First-principles data

r²SCAN+D3(BJ) predicts that Cu2Mg2Ca [C2/m] has a volume per atom of 21 A^3/atom. vdW-DF-C09 predicts that tungsten trisulfide (WS3) [Pm-3m] has a volume per atom of 25 A^3/atom. DFT (PBEsol) gives Zr8Au [I4/mmm] a volume per atom of 21 A^3/atom. MACE-MPA-0 (machine-learned potential) predicts that Pt2Fe2Zr4Sb3As [C2] has a volume per atom of 20 A^3/atom. PET-OMat-S (machine-learned potential) gives ScAlNa2Se4 [P2/m] a volume per atom of 23 A^3/atom. r2SCAN meta-GGA gives GaSc4GeC2 [P-6m2] a volume per atom of 17 A^3/atom. DFT (PBEsol) predicts that BaPt3As [Cmcm] has a volume per atom of 20 A^3/atom. r2SCAN meta-GGA gives Cs2HOCl [P21/m] a volume per atom of 29 A^3/atom. PET-OMAD-S (machine-learned potential) predicts that V10NbTa [C2/m] has a volume per atom of 14 A^3/atom. DFT (PBEsol) gives TaZrN3 [Pnma] a volume per atom of 11 A^3/atom. SevenNet-0 (machine-learned potential) gives CoNiSnSb [Pmma] a volume per atom of 17 A^3/atom. DFT (PBEsol) predicts that TaSiC2 [P1] has a volume per atom of 12 A^3/atom. r2SCAN meta-GGA gives PbSrSSe [R3m] a volume per atom of 29 A^3/atom. r2SCAN meta-GGA gives SnTiPb2O6 [Pmm2] a volume per atom of 13 A^3/atom. SevenNet-0 (machine-learned potential) gives Ge2N2S [Cmc21] a volume per atom of 16 A^3/atom. r²SCAN+D3(BJ)-ATM predicts that La2SeS [P4/mmm] has a volume per atom of 27 A^3/atom. r2SCAN meta-GGA gives Ag8LaTe6 [R-3] a volume per atom of 27 A^3/atom. DFT (PBEsol) predicts that Ga4CdP4Se [Cm] has a volume per atom of 21 A^3/atom. DFT (PBEsol) gives SnAg4 [I4/m] a volume per atom of 18 A^3/atom. HSE06 hybrid DFT gives TaV2N3 [R32] a volume per atom of 9 A^3/atom. r2SCAN meta-GGA predicts that Y3GaSi3 [Imm2] has a volume per atom of 21 A^3/atom. r2SCAN meta-GGA predicts that MAB phase AlMo2B2 has a volume per atom of 11 A^3/atom. rVV10 predicts that uranyl metaborate (UB2O6) [C2] has a volume per atom of 13 A^3/atom. As measured, it has a volume of 12.88 Å³/atom (296 K, diffraction). DFT (PBEsol) gives Al4Ir3 [C2/m] a volume per atom of 15 A^3/atom. r2SCAN meta-GGA gives Zn4Ag2Cu2Li [Immm] a volume per atom of 14 A^3/atom. PET-OMat-S (machine-learned potential) gives Ga8S8Te3Se [Pmm2] a volume per atom of 27 A^3/atom. HSE06+D3 gives Bi2SSeI2 [Pm] a volume per atom of 36 A^3/atom. HISS gives NbRb3S2Te2 [Fmm2] a volume per atom of 39 A^3/atom. r2SCAN meta-GGA gives RbCsAu4As2 [F222] a volume per atom of 35 A^3/atom. r2SCAN meta-GGA gives NiCo3Ti2SiGe3 [P1] a volume per atom of 13 A^3/atom. MACE-MPA-0 (machine-learned potential) predicts that TeSe2O6 [P21/c] has a volume per atom of 17 A^3/atom. MACE-MPA-0 (machine-learned potential) gives WYAs3 [P21/m] a volume per atom of 30 A^3/atom.